Computed values

| crystal | space group | system | measured | method | remark | ω$_{max}$(Γ) [cm^-1] |
|---|---|---|---|---|---|---|
| trigonal HgZnSeTe | P3m1, #156 | - | - | Stillinger-Weber (force field) | without LO-TO splitting | 291 |
| Au2ClI | P3m1 | - | - | PET-MAD-S 1.6 (machine-learned potential) | without LO-TO splitting | 237 |
| Janus SnSSe | - | ε$_{biax}$ = +1.5% in the (0001) plane, all other strains zero | - | LDA | without LO-TO splitting | 300 |
| monoclinic scandium indium aluminum nitride Sc$_{2}$InAlN$_{4}$ | P2/m, #10 | -1% biaxial strain parallel to (001) | - | LDA | without LO-TO splitting | 708 |
| trigonal Ga$_{2}$CS | P3m1, #156 | - | - | PBEsol | without LO-TO splitting | 622 |
| TiAgCu2 | Fm-3m | - | - | EAM (force field) | without LO-TO splitting | 237 |
| monoclinic tin silicide SnSi$_{7}$ | Pm, #6 | - | - | r²SCAN | without LO-TO splitting | 503 |
| rhombohedral indium aluminum oxide InAlO$_{3}$ | R3m, #160 | - | - | SevenNet-0+D3(BJ) (machine-learned potential) | without LO-TO splitting | 662 |
| orthorhombic niobium rhenium cobalt phosphide NbReCo$_{2}$P$_{2}$ | Pmn2$_{1}$, #31 | - | - | PET-OMat-S (machine-learned potential) | without LO-TO splitting | 433 |
| orthorhombic CoPtGeSi | Pmm2, #25 | - | - | PET-OMat-S (machine-learned potential) | without LO-TO splitting | 370 |
| ThSn3 | Pm-3m | on the lattice of ThRh3 | - | r²SCAN | without LO-TO splitting | 290 |
| rhombohedral Hg$_{2}$SSe | R$\bar{3}$m, #166 | - | - | PET-MAD-S 1.6 (machine-learned potential) | without LO-TO splitting | 196 |
| In$_{2}$TeSe | - | ultrathin sheet, +2.25% equibiaxial in-plane strain | - | r²SCAN | without LO-TO splitting | 204 |
| rock-salt CsF | Fm-3m | - | CsF (Fm-3m): highest zone-centre phonon = 127 cm⁻¹ (film, far-infrared transmission) | PET-MAD-S 1.6 (machine-learned potential) | without LO-TO splitting | 128 |
| trigonal vanadium hafnium tantalum carbide VHfTaC$_{3}$ | P$\bar{3}$m1, #164 | - | - | PET-OMat-S (machine-learned potential) | without LO-TO splitting | 692 |
| monoclinic scandium yttrium nitride ScYN$_{2}$ | P2/m, #10 | - | - | PBEsol | without LO-TO splitting | 619 |